PBEsol+DMFT predicts that ordered TaW0.5Mo0.5 (P4/mmm, tetragonal) has a calculated E_gap of 0.00 eV. r2SCAN predicts that AlBN2 (P-4m2, tetragonal) (P = 2.5 GPa) has an average volume per atom of 8.0 Å³ per atom. PBEsol gives NaRhTe2 (P-3m1) a C44 of 20.24 GPa, a ν (Hill average) of 0.280, a polycrystalline longitudinal elastic wave velocity vl of 3.521 km/s, a shear sound speed (polycrystalline) of 1.948 km/s and a Debye temperature derived from elastic moduli of 221.8 K. PBEsol predicts that NiRh2Al3 (P-3m1, trigonal) has a calculated E_gap of 0.00 eV. WC predicts that CdZn3O4 (P-4m2) has a calculated direct band gap of 0.197 eV. Measurements on CdZn3O4 (alloy, P63mc) find a band gap of 2.46 eV (film, near-band-edge luminescence). PBEsol gives Rb2MgSiSe4 (I-42m, tetragonal) a calculated E_gap of 2.74 eV. HSE06 predicts that Sc6O (P-31m, trigonal) (uniaxial strain ∥ [0001]: -3%) has a D(E) averaged from about 0.2 eV below to about 0.2 eV above EF of 1.057 states/eV per atom, a strain energy of 8.126 meV/atom and a longitudinal stress in uniaxial tension (+) or compression (−) of -3.923 GPa. PBEsol predicts that antiperovskite Gd3AlC (-1.2% biaxial strain parallel to (001)) has a D_calc of 7.467 g cm⁻³, a mean nearest-neighbour (NN) spacing of 2.615 Å, a shortest Gd nearest-neighbour distance of 2.407 Å, a maximum first-shell bond length around gadolinium of 2.450 Å and an εzz (z normal to the (001) plane) of 0.577 %. PBEsol gives BeAg2SnSe4 (I-4, tetragonal) a ΔEf of -0.34 eV per atom. PET-MAD-S 1.6 (machine-learned potential) predicts that Mo3P (trimolybdenum phosphide) (Pm-3n, cubic) has a polycrystalline longitudinal elastic wave velocity vl of 6.121 km/s, a shear sound speed (polycrystalline) of 3.098 km/s and a Debye temperature derived from elastic moduli of 426.3 K. PET-OMAD-S (machine-learned potential) gives InGa3As2Sb2 (Pm, monoclinic) a polycrystalline shear modulus in the Voigt-Reuss-Hill approximation of 27.19 GPa, a Young's modulus (Voigt–Reuss–Hill average) of 69.63 GPa, a ν (Hill average) of 0.281, a Vickers hardness (empirical model) of 4.105 GPa, a polycrystalline longitudinal elastic wave velocity vl of 4.013 km/s and a shear sound speed (polycrystalline) of 2.216 km/s. r2SCAN predicts that Mn4Co3Ni (P4/mmm) has a wavenumber of the lowest-lying optical phonon at the Brillouin zone centre (negative if imaginary) of 114.4 cm-1.